Simulation summary

The point defect Br$_\text{O}$ (next to 4 Y) in Y$_{2}$Mo$_{2}$O$_{7}$ pyrochlore (1 in 28) was studied in PBEsol, where its density of states within about 0.4 eV of the Fermi level equals 0.310 states/eV per atom, its spin polarisation near the Fermi level equals 68.42 %, its net spin moment of the cell equals 16.99 μB and its largest spin moment on one atom equals 1.361 μB.
In$_{3}$N$_{2}$P in Cmc2$_{1}$ was studied in LDA, where its density of states within about 0.4 eV of the Fermi level equals 0.063 states/eV per atom.
fluorite plutonia was studied in TM (remark: doubtful), where its density of states within about 0.4 eV of the Fermi level equals 0.825 states/eV per atom and its spin polarisation near the Fermi level equals 100 %.
Within r2SCAN, Ba$_{2}$Pd$_{4}$GaSb$_{3}$ in P-4m2 is found to have a density of states within about 0.4 eV of the Fermi level of 0.520 states/eV per atom.
Within r2SCAN, La$_{2}$Ir$_{4}$ZnGe$_{3}$ in P-4m2 is found to have a density of states within about 0.4 eV of the Fermi level of 0.508 states/eV per atom.
The point defect Ag$_\text{Au}$ in SrAuP in P-6m2 (25% Ag) was studied in PBEsol, where its density of states within about 0.4 eV of the Fermi level equals 0.239 states/eV per atom.
Within r2SCAN+SOC, the neutral point defect Ag$_\text{Au}$ (next to 4 Ag and 8 Au) in Au$_{2}$Ag in I4$_{1}$/amd (24-atom cell) (remark: doubtful) is found to have a density of states within about 0.4 eV of the Fermi level of 0.298 states/eV per atom.
Within PBEsol, Pt substituting for Co (6-fold site) in Nb3Mn2Co7 in C2/m (1 in 21) is found to have a density of states within about 0.4 eV of the Fermi level of 1.210 states/eV per atom, a spin polarisation near the Fermi level of 4.32 %, a net spin moment of the cell of 7.276 μB and a largest spin moment on one atom of 1.380 μB.
The point defect Si$_\text{As}$ (site 2 of 3) in La$_{2}$VRh$_{3}$As$_{4}$ in C222 (1 in 12) was studied in r2SCAN+rVV10, where its density of states within about 0.4 eV of the Fermi level equals 0.466 states/eV per atom, its spin polarisation near the Fermi level equals 9.35 %, its net spin moment of the cell equals 6.849 μB and its largest spin moment on one atom equals 2.197 μB.
TiAg$_{3}$Zn$_{12}$ in P4/mmm was studied in r2SCAN, where its density of states within about 0.4 eV of the Fermi level equals 0.288 states/eV per atom.
The point defect Br$_\text{C}$ in rock-salt hafnium(IV) carbide in Fm-3m (1 in 16) was studied in r2SCAN+SOC, where its density of states within about 0.4 eV of the Fermi level equals 0.191 states/eV per atom.
Within r2SCAN, a neutral boron-on-zinc antisite in ZnRh5Sc2B2 in P4/mbm, #127 (40-atom cell) is found to have a density of states within about 0.4 eV of the Fermi level of 0.335 states/eV per atom.
The point defect Ag$_\text{Mg}$ in Mg$_{2}$In$_{3}$MnS$_{8}$ in R-3m (1 in 4) was studied in PBEsol, where its density of states within about 0.4 eV of the Fermi level equals 0.167 states/eV per atom, its spin polarisation near the Fermi level equals 25.20 %, its net spin moment of the cell equals 7 μB and its largest spin moment on one atom equals 3.442 μB.
Within r2SCAN+SOC, a neutral Al-on-Ru antisite (8-fold site) in Ru3CuAl4 in Pmmm (32-atom cell) is found to have a density of states within about 0.4 eV of the Fermi level of 0.296 states/eV per atom.
Within optPBE-vdW, the neutral point defect H$_\text{i}$ in Ti$_{4}$MoSi$_{3}$ in Cmmm (32-atom cell) is found to have a density of states within about 0.4 eV of the Fermi level of 0.764 states/eV per atom.
Within HISS, the point defect W$_\text{Ir}$ (site 1 of 2) in TaIr in Pmma (8.33% W) is found to have a density of states within about 0.4 eV of the Fermi level of 0.522 states/eV per atom.
The neutral point defect V$_\text{O}$ in Zr$_{4}$C$_{2}$NO in R-3m (32-atom cell) was studied in HSE06, where its density of states within about 0.4 eV of the Fermi level equals 0.252 states/eV per atom.
The neutral point defect C$_\text{i}$ in ordered ScSe$_{0.5}$S$_{0.5}$ in R3m (52-atom cell) was studied in r2SCAN (remark: doubtful: the average over energy may be far from the value at the Fermi level itself, and can even change the other way), where its density of states within about 0.4 eV of the Fermi level equals 0.314 states/eV per atom.
Mo substituting for Fe (site 2 of 5) in MnFe5PdNi3 in P4mm (20% Mo) was studied in PBEsol+SOC, where its density of states within about 0.4 eV of the Fermi level equals 1.040 states/eV per atom, its net spin moment of the cell equals 15.53 μB, its largest spin moment on one atom equals 3.013 μB and its largest orbital moment on one atom, in size equals 0.064 μB.
Ruddlesden-Popper Sr$_{3}$Fe$_{2}$O$_{6}$ was studied in r2SCAN (remark: not the ground state), where its density of states within about 0.4 eV of the Fermi level equals 0.165 states/eV per atom, its spin polarisation near the Fermi level equals -50.41 % and its largest spin moment on one atom equals 3.730 μB.
CrPt6Ga in P4/mmm was studied in r2SCAN-L, where its density of states within about 0.4 eV of the Fermi level equals 0.929 states/eV per atom, its spin polarisation near the Fermi level equals 39.38 % and its largest spin moment on one atom equals 3.002 μB.
epsilon-tetramanganese nitride was studied in r2SCAN, where its density of states within about 0.4 eV of the Fermi level equals 0.786 states/eV per atom, its spin polarisation near the Fermi level equals -52.43 % and its largest spin moment on one atom equals 3.897 μB. As measured, it has an ordered moment of 3.9 μB (for Mn, corner site, neutron diffraction).
Within HSE06, Mg$_{4}$Rh$_{3}$Ni in R-3m is found to have a density of states within about 0.4 eV of the Fermi level of 0.362 states/eV per atom.
ordered Ba$_{0.5}$Sr$_{0.5}$Zn in P4/mmm was studied in PBEsol, where its density of states within about 0.4 eV of the Fermi level equals 0.729 states/eV per atom.
The point defect Au$_\text{Co}$ in TaCoCuAl in P4mm (1 in 8) was studied in HSE06, where its density of states within about 0.4 eV of the Fermi level equals 0.424 states/eV per atom.
The point defect Fe$_\text{Mo}$ (site 2 of 4) in VMo$_{7}$ in P4/mmm (1 in 28) was studied in r2SCAN, where its density of states within about 0.4 eV of the Fermi level equals 0.549 states/eV per atom, its spin polarisation near the Fermi level equals 6.15 %, its net spin moment of the cell equals 2.911 μB and its largest spin moment on one atom equals 2.825 μB.
monoclinic LuY2La2P5 in No. 12 was studied in HSE06, where its density of states within about 0.4 eV of the Fermi level equals 0.054 states/eV per atom.
Within PBEsol, a neutral B interstitial in Y6Ge2As3Se in P-1 (36-atom cell) is found to have a density of states within about 0.4 eV of the Fermi level of 0.282 states/eV per atom.
The neutral point defect H$_\text{i}$ in MgHf$_{12}$Al$_{3}$ in P4/mmm (32-atom cell) was studied in rev-vdW-DF2, where its density of states within about 0.4 eV of the Fermi level equals 0.781 states/eV per atom.
ordered Ta$_{0.6}$Nb$_{0.4}$C in Immm was studied in AM05, where its density of states within about 0.4 eV of the Fermi level equals 0.342 states/eV per atom.
Within HSE06, V5S8 in C2/m is found to have a density of states within about 0.4 eV of the Fermi level of 0.186 states/eV per atom, a spin polarisation near the Fermi level of 60.93 % and a largest spin moment on one atom of 2.051 μB. Experiment gives V5S8 (C2/m) an ordered moment of 1.5 μB (for V, neutron diffraction).
Within r2SCAN, a neutral Rh-on-Pd antisite in RhPdCu6 in P4/mmm (32-atom cell) is found to have a density of states within about 0.4 eV of the Fermi level of 0.689 states/eV per atom.